First-principles data

Calculations on an O atom (bonded to 3 In and 1 Zn; 3.63 Å from the defect) at an O vacancy (charge 0; the missing O was bonded to 2 Ga and 1 Zn; nearest metals Zn at 1.5 Å, Ga at 1.5 Å, Ga at 2.6 Å, In at 3.3 Å and In at 3.8 Å) in amorphous InGaZnO$_4$ with a low mass density of 5.24 g cm⁻³ with HSE06 on r2SCAN geometries (remark: such values missed their lab check; a learned potential made the glass; includes a lasting rearrangement of the glass) yield a ¹⁷O quadrupolar coupling constant C_Q of 3.79 MHz.
Calculations on the aqueous-phase reaction of HF, aided by H$_3$O⁺, with the silicon nitride model compound SiF$_3$-N(SiH$_3$)$_2$ to break the Si–N bond (1 M pre-complexed etchant, +3 explicit H2O, associative route) with DLPNO-CCSD(T)/CBS//B3LYP-D4 plus ωB97M-V/SMD solvation (remark: this method missed its lab check) yield a Gibbs free energy of the reactant complex relative to the separated reactants at 25 °C of 34.8 kJ mol⁻¹, a ΔG at 25 °C from the separated reactants to the first transition state (Si–F bond formation with hydrogen transfer) of 53.8 kJ mol⁻¹, a G$_{rel}$ of the 1st intermediate (adduct, T = 25 °C, referenced to separated reactants) of 35.4 kJ mol⁻¹, a G$_{rel}$ of the 2nd TS (H transfer, 25 °C, reference: reactants at infinite separation) of 44.5 kJ mol⁻¹, a free energy of intermediate 2 (an adduct) with respect to the isolated reactants at 25 °C of 0.5 kJ mol⁻¹ and a TS3 free energy vs. free reactants (Si-N bond rupture, 25 °C) of 7.8 kJ mol⁻¹.
Calculations on TiBr4 adsorbed on bare Ru(0001) (coverage 0.99 per nm², intact) with r2SCAN+rVV10 (remark: partly dissociated, with a bond stretched by over 18%) yield a surface deformation energy of 0.25 eV, an adsorbate strain energy (distortion/interaction analysis) of 4.13 eV, an interaction energy of the deformed adsorbate and surface of -8.80 eV, a non-local van der Waals contribution to the adsorption energy of -1.02 eV, a ZPE change on adsorption of 0.00 eV and a harmonic wavenumber of the highest-frequency adsorbate mode of 284 cm-1.
With transition-state theory with Eckart tunneling on r2SCAN-D4//ωB97X-D3(BJ), we obtain for the gas-phase silylation reaction SiCl$_4$ + SiH$_4$ → SiH$_3$SiCl$_3$ + HCl (remark: not checked against measurements) a log10 k at 100 °C (high-pressure limit, k in cm³ molecule⁻¹ s⁻¹) of -46.9, a log10 k at 200 °C (high-pressure limit, k in cm³ molecule⁻¹ s⁻¹) of -39.6, a log10 k at 300 °C (high-pressure limit, k in cm³ molecule⁻¹ s⁻¹) of -34.8 and a log10 k at 400 °C (high-pressure limit, k in cm³ molecule⁻¹ s⁻¹) of -31.4.
Calculations on the band of the Si-N stretch of NH2 bonded to Si (mixed with the motion of the slab's own bonds; one mode per cell) at the reacting site after the step N-H* + Hf(NEtMe)4 → N-Hf(NEtMe)3* + HNEtMe on α-cristobalite SiO2(101) with 4.9 NH2 per nm² (1.6 nm² cell) with r2SCAN+rVV10 (remark: not checked against measurements; one of several forms of this termination; the product may have lower forms) yield an infrared intensity per cell for polarization perpendicular to the surface of 4.0 km/mol.
Calculations on Zr$_2$Al$_3$ [Fdd2, #43] with r2SCAN+rVV10//rev-vdW-DF2 yield a formation energy of -0.58 eV atom⁻¹. When it is measured, the formation enthalpy is -298 kJ/mol (orthorhombic Al3Zr2 type (oF40), 298 K, solution calorimetry in liquid Al).
With r2SCAN+rVV10, we obtain for a 5-layer stack of BN in Ab Bc Cb Bc Ab stacking (sites lettered from the bottom, anions in capitals) an in-plane lattice parameter a constrained to the monolayer value of 2.498 Å.
With harmonic transition-state theory on RPBE//rev-vdW-DF2, we obtain for the elementary step Si$_2$H$_6$_ads → 2 SiH$_3$_ads at the Si-terminated tetragonal WSi$_2$(112) surface a common logarithm of the rate constant of the back reaction in s⁻¹ per site, at 300 °C and unit coverages of -6.6 and a log10 of the probability of reaction per surface impingement from the gas at 300 °C of -11.4.
With rev-vdW-DF2, we obtain for H loss from adsorbed MoO$_2$(NH)Br to give MoO$_2$NBr* and H* on β-Mo$_2$N(001) with Mo/N termination (remark: this method puts whole depositions too far uphill; the program warned about an electronic state) a Δ$_r$E for separately adsorbed species of 0.30 eV.
With LC-ωPBE-D3(BJ)/SMD//B3LYP-D4, we obtain for Hf–N bond cleavage in Hf(OH)$_3$-NH$_2$ (a cluster model of an oxidized hafnium nitride surface) by HCl in aqueous solution (microsolvated by 3 additional H2O, c(preassociated etchant) = 1 mol/L, entering ligand first adds to the metal center) (remark: this method missed its lab check; the change with temperature is unreliable; the metal has fewer neighbors than in many solids, so may react far more easily than its film; the metal may hold too few waters; ωB97M-V's barriers on metals are below measured ones) a log₁₀(k$_{TST}$/s⁻¹) per bond (80 °C, [preassociated etchant] = 1 M) of 3.3.
With r2SCAN+rVV10//rev-vdW-DF2, we obtain for CHNH* dissociation to HCN* + H* on Si-terminated RhSi(011), a MnP-type structure indexed with b < a < c (remark: not checked against measurements) a Δ$_r$E for separately adsorbed species of 0.60 eV.
Calculations on the $\mathrm{Fe_{Si}}$ defect in sinoite (Si$_2$N$_2$O) (charge -1, spin 5/2, about C1 symmetry, nucleus: Si with 1 O at 1.63 Å and 3 N at 1.67 to 1.74 Å, 2.99 Å from the atom with the most spin) with PBEsol on HSE06 geometries (remark: the isotropic part lacks core polarization) yield an isotropic hyperfine interaction with the ²⁹Si nucleus of -3.74 MHz and a ²⁹Si dipolar hyperfine coupling T (A∥ = a$_{iso}$ + 2T) of -0.52 MHz.
With GGA-PBEsol, we obtain for rutile-structured TiO$_2$ ((101) epitaxial film at a biaxial misfit strain of +0.5%, P1 phase) (remark: not checked against measurements; its symmetry isn't settled) an energy of the strained cell relative to the stress-free cell of 1.7 meV per formula unit and an average in-plane stress (tensile positive) of 1.7 GPa.
With a mean-field microkinetic model on r2SCAN+rVV10//rev-vdW-DF2 (worse than guessing on published processes), we obtain for Ir thermal ALD on Ir(111) with Ir(acac)3 as precursor, CH$_3$CH$_2$I as first co-reactant and H$_2$ as second co-reactant (doses: 10 Pa for 2 s then 100 Pa for 10 s then 100 Pa for 10 s, with 5 s purges, acac: acetylacetonate) (remark: this model missed its lab check; the model has no sink for the precursor's carbon, so any that stays limits growth) an onset temperature of the ALD window in a scan from 50 to 400 °C of 200 °C.
Calculations on a Si dangling bond with two C back-bonds and one N back-bond near the nitridated SiO<sub>2</sub>/4H-SiC(11-20) interface (0.6 Å into the 4H-SiC from interface 2, total charge 0, reaction: Si-H + H′2 → Si-H′ + HH′) with HISS (remark: one path at one site in one model; the same calculation in HSE06 missed its lab check) yield an IS energy vs. isolated neutral passivated site + H$_2$(g) of 0.64 eV, a transition-state energy relative to the isolated neutral passivated site and gas-phase H$_2$ of 2.95 eV and an E$_{FS}$ relative to isolated neutral passivated site + H$_2$(g) of 0.15 eV.
With r2SCAN + Boltzmann transport with a constant mean free path, we obtain for Ta3S2 [Aem2] (r2SCAN structure, axes c < a < b) (remark: this method missed its lab check; its Fermi surface is small, so slight doping could change this greatly; the bands' parts of the mean Hall coefficient nearly cancel, so unequal scattering could change even its sign; so anisotropic that a polycrystal's value can lie far from the mean) a weak-field ordinary Hall coefficient at 295 K with the magnetic field along the a axis of 289 ×10⁻¹⁰ m³/C, an ordinary Hall coefficient R$_0$ at 295 K in a weak field parallel to b (negative for electron-like carriers) of -0.592 ×10⁻¹⁰ m³/C, an ordinary Hall resistivity per unit field ρ$_H$/B at 295 K for weak B along c (negative for electron-like conduction) of -121 ×10⁻¹⁰ m³/C and a directionally averaged low-field Hall coefficient R$_0$ at T = 295 K of 55.5 ×10⁻¹⁰ m³/C.
With HISS, we obtain for the N dopant at the O site of amorphous In-Zn-O with cation ratio In:Zn = 2:1 (on a fourfold-coordinated O site with In (2.09, 2.22, 2.25 Å) and Zn (2.47 Å) neighbors in the pristine host) (remark: a learned potential made the glass; not checked against measurements, and a related check on crystals missed; a single hole may be bound too weakly; one site in one model; includes a lasting rearrangement of the glass) an effective correlation energy U of -1.88 eV.
With r2SCAN+rVV10, we obtain for Y-substituted Pbca Hf$_{0.5}$Zr$_{0.5}$O$_2$ (antipolar orthorhombic), Y/(all cations) = 6.25%, compensating O vacancy site fraction = 1.56% (lattice-matched to the polar phase's (001) plane under +1% biaxial strain, own minimum-energy orientation, cation disorder from a single Hf$_{15}$Zr$_{15}$Y$_2$O$_{63}$ SQS) a Bader charge of Y (average) of 2.24 e, a Bader charge of Hf (average) of 2.73 e, a Bader charge of Zr (average) of 2.69 e and a Bader charge of O (average) of -1.36 e.
Calculations on diffusion of the Ti self-interstitial along the coherent interface of C54 TiSi2(001) with O-terminated α-quartz SiO2(0001) (SiO$_2$ strained -2.9% and -3.4% to fit a 1:1 ratio of surface cells at 0.1° rotation, in the setting with a shortest and c longest) with r²SCAN (remark: this method missed its lab check; an idealized interface; metastable, as the host can rebuild around the defect; not relaxed in its magnetic state) yield a segregation energy referenced to the identical defect in bulk TiSi$_2$ (negative values favor segregation) of -3.07 eV.
Calculations on an In atom (bonded to 6 O at 2.11 to 2.33 Å) in amorphous indium gallium zinc oxide with an atomic ratio of In:Ga:Zn = 5:1:3 (non-defective cell, melt-quench realization 4) with HSE06 on r2SCAN geometries (remark: such values missed their lab check, which had only other elements; a learned potential made the glass) yield a ¹¹⁵In quadrupole coupling C_Q (eQV_zz/h) of 231 MHz.
Calculations on 1H-WSe$_2$ monolayer, free-standing, with two side-by-side Se vacancies in the upper Se plane and one Mo atom (activated state for permeation through the membrane) with r2SCAN+rVV10 (remark: the top is a crossing of two electronic states) yield a deformation energy of the sheet of 2.06 eV.
Calculations on CH$_3$CCC(CH$_3$)O on Mo(110) with detailed balance with unit sticking on optB88-vdW//rev-vdW-DF2 (remark: the same calculation in rev-vdW-DF2 missed its lab check on binding energies) yield a log10 k$_{des}$(200 °C) in s⁻¹ of -30.8, a log10 k$_{des}$(300 °C) in s⁻¹ of -21.9 and a log10 k$_{des}$(400 °C) in s⁻¹ of -15.7.
Calculations on the (111) SESF in TiAl [P4/mmm, #123] (displacement vector 1/6[11-2] on each of two successive planes) with LDA on r2SCAN geometries (remark: the same calculation in r2SCAN missed its lab check) yield a fault energy per unit area of 145 mJ/m².
With r2SCAN+rVV10, we obtain for the reaction NH3(g) → NH2* + H* (dissociative adsorption; NH2 goes to the Si atom and H to the Ge atom) at the two atoms of one dimer (bare Si and bare Ge) on clean Si(001)-2×1 (2.36 nm² cell) a zero-point vibrational energy (ZPVE) correction to the barrier height, measured from the adsorbed state of -0.21 eV, a ΔZPE of the transition state relative to the separated reactants of -0.06 eV, a zero-point energy correction to the adsorption energy before reaction of 0.15 eV and a zero-point energy correction to the reaction energy from the separated reactants to the product of -0.01 eV.
Calculations on interstitial H near the pseudomorphic Al$_{0.25}$Ga$_{0.75}$N/GaN(0001) interface (5.0 Å into the Al0.25Ga0.75N from interface 1, the Ga face, (0001), of GaN against Al0.25Ga0.75N, bonded to 1 N at charge +1, bonded to 1 Al + 2 Ga at charge -1) with TASK (remark: one site in one model; a metastable level in HSE06; the same calculation in HSE06 missed its lab check) yield a trap energy E$_T$ − E$_V$ for the 0/-1 transition, with respect to the GaN valence band of 1.41 eV.
With rev-vdW-DF2//r2SCAN+rVV10, we obtain for the reaction [C6H6N]* + Hf(MeCp)2Me2 → Me* + [C6H6N]Hf(MeCp)2Me (Hf(MeCp)2Me2 = dimethylbis(methylcyclopentadienyl)hafnium) at a full inhibitor layer of aniline (bound by aniline + OH* → C6H6N* + H2O; 4.2 per nm²) on amorphous HfO$_2$ with 6.7 OH/nm² (1.19 nm² periodic slab model) (remark: not checked against measurements; a higher saddle may lie on the way; crowded by its periodic images; from a constrained structure, not a true saddle; one patch of a glass that a learned potential made) a barrier height measured from the adsorbed state of 2.36 eV.
With r2SCAN+rVV10, we obtain for Ca-substituted polar orthorhombic Hf$_{0.5}$Zr$_{0.5}$O$_2$ with Ca on 3.12% of cation sites and 1.56% of the O sites vacant to compensate it ((001)-oriented film at 0% epitaxial strain, biaxial, one Zr$_{16}$Hf$_{15}$CaO$_{63}$ special quasirandom structure, uniform switching through the t-phase) a transition-state cell volume normalized per cation site of 33.70 Å3 and a theoretical energy gap (at the transition state) of 4.40 eV.
Calculations on the reaction O-H* + Hf(NEtMe)4 → O-Hf(NEtMe)3* + HNEtMe (first ligand exchange) on Si(100)-(2×1), OH + H on every dimer, non-alternating (all OH on the same side of the dimer row) (1.18 nm² simulation cell) with RPBE//r2SCAN+rVV10 (remark: not checked against measurements) yield an energy of reaction between isolated reactants and isolated products of -0.80 eV, a reaction energy ΔE, separated reactants → separated products, at the most favorable site found of -0.81 eV, an energy of reaction from isolated reactants to adsorbed products, before any product desorbs of -0.09 eV and a desorption energy of the volatile product of -0.71 eV.
Calculations on In-doped wurtzite GaN with In on 8.33% of cation sites ((0001) film, -1% biaxial strain, one Ga$_{44}$In$_4$N$_{48}$ SQS) with LDA (remark: the same calculation in r2SCAN+rVV10 missed its lab check) yield an optical dielectric constant normal to the c-axis of 5.75 and a high-frequency dielectric constant parallel to the c axis of 6.02.
Calculations on SiCl$_3$N(CH$_3$)$_2$ adsorbed on the Si-terminated (10-11) surface of hexagonal MoSi$_2$ with rev-vdW-DF2 (remark: this method missed its lab check on binding energies) yield a ΔG of adsorption at 200 °C and a pressure of 10 Pa, harmonic adsorbate model of 0.68 eV, a ΔG of adsorption at 300 °C and a pressure of 10 Pa, harmonic adsorbate model of 0.95 eV and a ΔG of adsorption at 400 °C and a pressure of 10 Pa, harmonic adsorbate model of 1.21 eV.
Calculations on B-doped wurtzite GaN with B on 16.7% of cation sites ((0001) epitaxial film, biaxial strain of +1%, alloy modelled by one Ga$_{40}$B$_8$N$_{48}$ SQS, spatially uniform P reversal passing through hexagonal BN-like layers) with r2SCAN+rVV10 (remark: this method missed its lab check; real films switch at far lower fields) yield an intrinsic coercive field from the maximum slope of the switching path, forward of 36.5 MV/cm and a backward-switching intrinsic E$_c$, from the steepest gradient of the energy–polarization path of 35.3 MV/cm.
Calculations on a Zn atom (bonded to 4 O; 3.50 Å from the defect) at an O vacancy (charge 0; the missing O was bonded to 4 In; nearest metals In at 1.9 Å, In at 2.1 Å, In at 2.2 Å, In at 2.4 Å and Zn at 3.5 Å) in amorphous ternary oxide containing indium and zinc in a mole ratio of 1 to 1 with LAK on r2SCAN geometries (remark: such values missed their lab check; a learned potential made the glass; it may ionize in a larger cell) yield a ⁶⁷Zn quadrupole coupling constant (C_Q) of 25.6 MHz.